PET-MAD-S 1.6 (machine-learned potential) run on monoclinic PtRu₅Nb₄ [C2/m] finished: lowest optical phonon at the zone centre (negative if imaginary) = 75.81 cm⁻¹
mBEEF run on tetragonal UAsSe [P4/nmm] finished: density of states within about 0.2 eV of the Fermi level = 0.801 states/eV per atom, spin polarisation near the Fermi level = 84.04 %, largest spin moment on one atom = 2.540 μB [measured: ordered moment 1.5 μB (ZrSiS type, for U)]
PBEsol run on monoclinic Sn₂NiCuAg₄ [Pm] finished: density of states within about 0.2 eV of the Fermi level = 0.365 states/eV per atom
PBEsol run on beta-ZrSi [Cmcm], -3% uniaxial strain along [001], other dimensions held finished: density of states within about 0.2 eV of the Fermi level = 0.257 states/eV per atom, mean Fermi velocity = 5.281 10⁵ m/s, energy relative to the unstrained cell = 13.74 meV/atom, uniaxial stress, positive in tension = -8.870 GPa
LAK run on ZrW2HfC4 [C2/m] finished: density of states within about 0.2 eV of the Fermi level = 0.262 states/eV per atom
r2SCAN+SOC run on rhombohedral PrKS₂ [R-3m], +0.8% equibiaxial strain in (0001) finished: density of states within about 0.2 eV of the Fermi level = 0.979 states/eV per atom, largest spin moment on one atom = 1.903 μB, largest orbital moment on one atom, in size = 0.531 μB
PBEsol run on cubic FeNaRb₂Br₆ [Fm-3m] (remark: not the ground state) finished: transverse speed of sound in a polycrystal = 1.484 km/s, elastic Debye temperature = 157.6 K
PET-OMat-S (machine-learned potential) run on rhombohedral CrV₂TiC₄ [R3m], +1.5% equibiaxial strain in (0001) finished: energy relative to the unstrained cell = 6.695 meV/atom, mean in-plane stress, positive in tension = 7.636 GPa
r2SCAN run on tetragonal InFe₇CN [P4/nmm] finished: net moment = 1.7 μB per atom
HSE06+D3 run on orthorhombic AlInSe₃ [Cmc2₁], +3% equibiaxial strain in (010) finished: volume = 27 Å³ per atom
r2SCAN run on cubic copper [Im-3m], under 2 GPa pressure finished: volume = 11 Å³ per atom [measured: Cu (Fm-3m) at ambient pressure: volume 11.79 Å³/atom (293 K, diffraction)]
SevenNet-0 (machine-learned potential) run on tetragonal Zr₂Ba₂O₅ [P4/mmm] finished: bulk modulus = 115 GPa
PBEsol run on tetragonal La₃O₄At [P4/mmm] finished: volume = 21 Å³ per atom
r2SCAN+D3(BJ) run on monoclinic CdAsI [P2₁/m], +1.5% equibiaxial strain in (001) finished: volume = 34 Å³ per atom
HSE06 run on Ga2PSb [Pmc21] finished: theoretical band gap = 0.9 eV
r2SCAN run on rhombohedral LaKSe₂ [R-3m], using the KSmSe₂ cell parameters finished: theoretical smallest direct gap = 2.856 eV
PBEsol run on LiC2Se2 [C2/m] finished: volume = 20 Å³ per atom
SCAN+rVV10 run on rhombohedral CuSr [R-3m], +0.75% equibiaxial strain in (0001) finished: density of states within about 0.2 eV of the Fermi level = 0.546 states/eV per atom, mean Fermi velocity = 5.316 10⁵ m/s
HSE06 run on cubic PdPt₇ [Fm-3m], under 3 GPa pressure finished: density of states within about 0.2 eV of the Fermi level = 0.981 states/eV per atom
r2SCAN run on TaTiW2Mo2 [I4/mmm] finished: energy of formation = -0.1 eV per atom
r2SCAN run on orthorhombic-I hafnium oxide, uniaxial strain ε = +1% along [100] finished: longest distance from Hf to its first shell of neighbours = 2.203 Å, mean transverse strain = -0.230 %
MACE-MPA-0 (machine-learned potential) run on cubic In₇Te [Fm-3m], +1.5% [110] uniaxial strain, lateral dimensions fixed finished: energy relative to the unstrained cell = 0.710 meV/atom, uniaxial stress, positive in tension = 0.533 GPa
MACE-MPA-0 (machine-learned potential) run on orthorhombic AlCd₂Ba [Cmcm] finished: energy of formation = -0.2 eV per atom
rev-vdW-DF2 run on W3TiS7Te [P3m1] finished: density of states within about 0.4 eV of the Fermi level = 0.178 states/eV per atom
GW (G0W0@r2SCAN) run on cubic Cs₃SF [Pm-3m] (remark: doubtful: the result may have an error that comes from the set-up or the analysis) finished: onset of strong absorption (10 per μm) = 4.299 eV, reflectance at 589 nm = 8.898 %, refractive index at 589 nm = 1.850, refractive index at 193 nm = 1.098, extinction coefficient at 193 nm = 0.605
PBEsol run on tetragonal Al₂Sc₃N₅ [I-4m2] finished: volume = 13 Å³ per atom
HSE06+D3(BJ) run on triclinic C₁₈H₁₂N₂Se₂ [P-1] (remark: doubtful: it relaxed to a cell whose proportions differ from the given one's by over 8%) finished: energy of formation = 0.1 eV per atom
r2SCAN run on orthorhombic Bi₃Ca₈SbO₂ [Amm2] finished: volume = 26 Å³ per atom
LDA run on orthorhombic C₂N₂Se [Cmce] finished: volume = 18 Å³ per atom [measured: C2N2Se (Pbca): volume 18.94 Å³/atom (200 K, diffraction)]
r2SCAN run on monoclinic Pt₂K₄Te₃Se [Cm] finished: hole mass (harmonic mean over directions) = 1.421 m_e
r2SCAN run on fcc nickel, +1% equibiaxial strain in (110) finished: net moment = 0.7 μB per atom [measured: unstrained Ni (Fm-3m): saturation moment per atom 0.6 μB (bulk)]
WC run on hexagonal CrWZrC [P-6m2] finished: density of states within about 0.2 eV of the Fermi level = 1.023 states/eV per atom